Computed values

In experiments on bulk ZrSSe (alloy, P-3m1), the band gap is 1.32 eV (optical absorption).
Q: What does rVV10 give for a two-dimensional (2D) nanosheet of ZrSSe (P2/m, No. 10) (number of layers: 2)?
A: The computed electronic band gap is 0.51 eV.

Measurements on ZrO2 (phase not stated) find a band gap of 5.8 eV (indirect).
Task: estimate the HISS result for orthorhombic-I ZrO2 (Pbca).
Answer: computed electronic band gap 6.29 eV

Q: What does MACE-MPA-0 (machine-learned potential) give for a Ni-on-Ti substitution in B11 TiAu (1 of 16 replaced)?
A: The substitutional energy is 1.11 eV.

Q: What does r²SCAN give for a neutral Pd vacancy defect in intermetallic Rh2Pd (P-3m1, No. 164) (27-atom simulation cell, Pd-rich chemical potentials)?
A: The energy of formation is 1.31 eV.

Q: What does r²SCAN give for Co substituting for Cu in ScCuHfSe4 (Imma) (1 in 4)?
A: The a-axis lattice constant is 7.678 Å, the b is 7.734 Å, the c-axis length is 10.90 Å, the mean dopant–neighbour distance over the 4 closest atoms is 2.422 Å and the volume change per atom is 0.071 %.

Q: What does rVV10 give for Ta substituting for Sb (5-fold site) in Sb2AsS2 (C2/m) (1 in 12)?
A: The substitutional energy is -0.66 eV.

Q: What does r²SCAN give for the (0001) surface of RhPd3As8 (R-3) (6.9 Å film)?
A: The average nearest-neighbour interatomic distance is 2.492 Å.

Q: What does r²SCAN give for a neutral In vacancy defect (next to 4 P) in In4GaP4As (I-4m2, No. 119) (30-atom supercell, elemental reference states)?
A: The energy of formation is 4.66 eV.

Q: What does GGA-PBEsol give for a Cl-on-C substitution in YMnC2 (yttrium manganese carbide) (P63/mmc, No. 194) (1 of 16 replaced)?
A: The electronic DOS in a window of about ±0.4 eV centered on the Fermi energy is 0.497 states/eV per atom, the spin polarisation near the Fermi level is 12.58 %, the total spin magnetic moment of the cell is 16.45 Bohr magnetons and the largest local spin magnetic moment μ_spin is 2.243 Bohr magnetons.

Q: What does LDA give for a sheet of InSb5Se4Te5 (Cm) (1 layer) (remark: doubtful)?
A: The EA is 4.42 eV.

Q: What does HSE06 give for Sr4Ni4Sn2Si5Ge (Cm, No. 8) (remark: doubtful: it includes the strain energy of another functional's geometry)?
A: The excess enthalpy over a mechanical mixture of Cm Sr2Ni2SnSi3 and Cm Sr2Ni2SnGe3 is -2.364 meV/atom.

Q: What does MACE-MPA-0 (machine-learned potential) give for the (0 1 0) surface plane of BaCuCrTe3 (barium copper chromium telluride) (P21/m, No. 11) (film thickness 10.5 Å)?
A: The surface energy γ is 0.44 J m⁻².

Task: estimate the HSE06 result for the (010) surface of Al4PAsSb2 (Cm) (8.3 Å film).
Answer: EA 4.02 eV

Task: estimate the r2SCAN+rVV10 result for the intermetallic NbPd (1 1 0) surface (P4/mmm, No. 123) (film thickness 9.8 Å).
Answer: work function Φ 4.24 eV

Q: What does r²SCAN give for Ge substituting for As (site 1 of 3) in Al5As3Sb2 (R3m) (1 in 21)?
A: The computed widest gap in the density of states around E_F is 1.106 eV and the computed E_LUMO − E_HOMO is 0.000 eV.

Q: What does GGA-PBEsol give for the intermetallic ScZn2 (11-20) surface (P6/mmm, No. 191) (film thickness 4.3 Å)?
A: The electronic DOS in a window of about ±0.2 eV centered on the Fermi energy is 1.217 states/eV per atom.